| Crystal | Symmetry | System | Functional | Remark | Result | measured |
|---|---|---|---|---|---|---|
| tetragonal rutile VO2 | - | - | r2SCAN meta-GGA | - | ΔE_f -2.62 eV atom⁻¹ | formation enthalpy = -713 kJ/mol (tetragonal) |
| MgTi2C | P63/mmc | - | TM | - | DOS within ~0.4 eV of E_F 0.747 states/eV per atom | - |
| PdNiCuSn | Pmmm | - | r2SCAN meta-GGA | - | DOS within ~0.4 eV of E_F 0.423 states/eV per atom | - |
| TaMn2Ga | Fm-3m | Nb dopant on a Ta site (Nb_Ta), 1 of 8 replaced | r2SCAN meta-GGA | - | DOS within ~0.4 eV of E_F 0.578 states/eV per atom; spin polarization P close to the Fermi level -2.14 %; total magnetic moment per cell 40.79 μ_B; highest spin moment of any atom 3.236 μ_B | - |
| W3RuIr2 | P4/mmm | - | SevenNet-l3i5 (machine-learned potential) | - | ΔE_f -0.14 eV atom⁻¹ | - |
| WMoS2Te2 | Pm | sheet, 1 layer | HSE06 hybrid DFT | doubtful: it includes the strain energy of another functional's geometry | ΔE_f -0.56 eV atom⁻¹ | - |
| Pb2CdSnSe4 | R3m | - | revTPSS | doubtful: it includes the strain energy of another functional's geometry | ΔE_f -0.53 eV atom⁻¹ | - |
| Bi2Sb2S3Te3 | Pm | sheet, 2 layers | PBEsol+D3(BJ) | - | VBM depth below vacuum 5.21 eV | - |
| HfSbS4 | C2/m | - | r2SCAN+D3(BJ) | - | DOS within ~0.2 eV of E_F 0.291 states/eV per atom | - |
| Ba7SrIr2S12 | R32 | - | HSE06 hybrid DFT | - | calculated band gap 0.00 eV | - |
| (111) Cs2PoI6 surface | Fm-3m | 13.5 Å thick layer | BLYP+D3(BJ) | - | electron affinity χ 3.96 eV | - |
| Li4SrBi2 | R-3m | neutral Bi vacancy defect (Vac_Bi), 49 atoms per supercell | DFT-LDA | - | calculated occupied-unoccupied gap 0.000 eV | - |
| BaPtGe3 | I4mm | - | r2SCAN+SOC | - | DOS within ~0.4 eV of E_F 0.324 states/eV per atom | - |
| alpha-NiMoO4 | C2/m | - | N12-SX | - | calculated largest spacing between adjacent energy levels near the Fermi level 3.737 eV; calculated occupied-unoccupied gap 3.737 eV; highest spin moment of any atom 1.695 μ_B | optical gap = 2.81 eV (powder, UV-Vis diffuse reflectance), ordered moment = 1.62 μB (for Ni, 1.5 K, neutron powder diffraction) |
| CdHg4As2I4 | P21 | - | r2SCAN meta-GGA | - | lattice parameter a 8.081 Å; unit-cell edge length b 13.18 Å; lattice parameter c 8.193 Å | - |
| NaBa3BiO6 | R-3c | Li substituting for Na, 1 in 4 | r2SCAN meta-GGA | - | calculated largest spacing between adjacent energy levels near the Fermi level 2.583 eV; calculated occupied-unoccupied gap 2.583 eV | - |
| Ag2CdSiSe2Te2 | C2 | Zn dopant on an Ag site (Zn_Ag), 12.5% Zn-doped | HSE06 hybrid DFT | - | calculated largest spacing between adjacent energy levels near the Fermi level 1.031 eV; calculated occupied-unoccupied gap 0.000 eV | - |
| Pt2CuAl3 | P-4m2 | Ga dopant on an Al site (Ga_Al) (next to 4 Pt), 1 of 12 replaced | GGA-PBEsol | - | DOS within ~0.4 eV of E_F 0.387 states/eV per atom | - |
| Nb2Co2Cu | P4/mbm | - | PET-OMat-S (machine-learned potential) | - | bulk modulus B 186 GPa | - |
| YCo2Ga2 | I4/mmm | (100) surface, 6.0 Å film | HSEsol | - | electron work function 4.00 eV | - |
| TaTi2Sn2Se10 | C2/m | nanosheet, 1L nanosheet | DFT-LDA | doubtful: the cells may differ in a second way, such as a distortion that only some of them made, so their differences needn't come from the stated change | DOS within ~0.2 eV of E_F 0.357 states/eV per atom | - |
| MoSi7C8 | I-4m2 | neutral C vacancy defect (Vac_C) (next to 1 Mo and 3 Si), 32 atoms per supercell | HSE06 hybrid DFT | - | DOS within ~0.4 eV of E_F 0.076 states/eV per atom; spin polarization P close to the Fermi level 50.69 %; total magnetic moment per cell 3.172 μ_B; highest spin moment of any atom 1.070 μ_B | - |
| Ba2YSnO6 | Fm-3m | F dopant on an O site (F_O), 1 of 18 replaced | DFT-LDA | doubtful: it includes the strain energy of another functional's geometry | substitutional energy -3.25 eV | - |
| PbFCl-type CeOCl | P4/nmm | neutral O vacancy, 24-atom cell | GGA-PBEsol | - | average nearest-neighbor outward relaxation at the defect site 0.047 Å; largest host-atom relaxation distance 0.058 Å | - |
| V2W3CN4 | P3m1 | neutral N vacancy (site 3 of 4), 40-atom cell | HISS | - | DOS within ~0.4 eV of E_F 0.149 states/eV per atom | - |
| Ca2HfO4 | Pbam | - | HISS | - | calculated band gap 6.30 eV | - |
| Sr2SnPbH12 | R-3 | - | MS2 | - | median ħω of optical transitions 5.598 eV | - |
| Sc5GaN6 | Pmmm | neutral Sc vacancy (site 1 of 3), 48-atom cell | r2SCAN meta-GGA | doubtful: the moment doesn't fit the electron count, so bands are partly filled on this k-mesh | calculated largest spacing between adjacent energy levels near the Fermi level 0.983 eV; calculated occupied-unoccupied gap 0.000 eV | - |
| TiSn3S8 | P-3m1 | - | HSE06+D3(BJ) | - | calculated largest spacing between adjacent energy levels near the Fermi level 1.345 eV; calculated occupied-unoccupied gap 1.345 eV | - |
| SnPS3 | R-3 | nanosheet, 1L nanosheet | r2SCAN+rVV10 | - | VBM depth below vacuum 5.95 eV | - |
| Ni3ZnAl2 | P4/mmm | (110) surface, 4.1 Å film | GGA-PBEsol | - | calculated band gap 0.00 eV | - |
| MoPt3Cu2 | P4/mmm | - | rev-vdW-DF2 | - | DOS within ~0.4 eV of E_F 0.672 states/eV per atom | - |